Computed values

r2SCAN meta-GGA run on triclinic Fe9Al8In4 [P1], (100) biaxial strain, ε = +1.5% finished: net magnetic moment = 0.92 μB/atom
rSCAN run on tetragonal PdLi8 [I4/mmm] (remark: doubtful: it includes the strain energy of another functional's geometry) finished: formation energy = -0.11 eV/atom
HSE06 hybrid DFT run on orthorhombic Pd2AgCu3 [Fddd] finished: volume = 14.0 Å³/atom
SevenNet-0 (machine-learned potential) run on orthorhombic NaS [Cmce] (remark: doubtful: it relaxed to a cell whose proportions differ from the given one's by over 8%) finished: volume = 24.1 Å³/atom; vs measured: NaS (R-3m): volume = 26.23 Å³/atom (diffraction)
revTPSS run on trigonal ZrSiC2 [P3m1], biaxially strained by +1.5% in the (0001) plane, cell otherwise fixed finished: calculated band gap = 0.45 eV
GGA-PBEsol run on FrKMnF5 [Pmmm] (remark: doubtful) finished: mean electron effective mass = 8.58 m_e
GGA-PBEsol run on cubic Ba2IrPdO6 [Fm-3m] (remark: doubtful) finished: density = 8.331 g/cm³, lattice constant a = 8.111 Å, mean distance from the Pd site to its 6 nearest neighbours = 2.091 Å
mTASK run on trigonal Bi4As2S3 [P-3m1] finished: hole mass (harmonic mean over directions) = 0.351 m_e
PET-MAD-S 1.6 (machine-learned potential) run on orthorhombic Zr2PtNiSi4 [Cmc2_1] finished: volume = 15.8 Å³/atom
rVV10 run on C18H14O2Se2 [P-1], at 2 GPa (remark: without LO-TO splitting) finished: highest zone-center phonon frequency = 3126 cm-1
HSE06 hybrid DFT run on BaHfS4 [C2/c] finished: formation energy = -1.56 eV/atom
MGGAC run on monoclinic PbZnSn2SeS3 [Cm] (remark: doubtful: the gap is so narrow that the bands may be inverted) finished: mean electron effective mass = 0.27 m_e
WC run on trigonal MgGeZnSe3 [P3m1], 0.5 GPa finished: volume = 20.7 Å³/atom
r2SCAN+D3(BJ) run on rhombohedral CdZn6Se7 [R3m] finished: volume = 23.2 Å³/atom
GGA-PBEsol run on trigonal CoCu2In3 [P-3m1] finished: elastic constant C33 = 180.0 GPa, elastic constant C44 = 28.70 GPa, Poisson's ratio (Hill average) = 0.371, longitudinal speed of sound in a polycrystal = 4.145 km/s, transverse speed of sound in a polycrystal = 1.877 km/s, elastic Debye temperature = 252.0 K
r2SCAN+D3(BJ) run on hexagonal ordered AlSe0.5S0.5 [P-6m2] finished: hole mass (harmonic mean over directions) = 0.598 m_e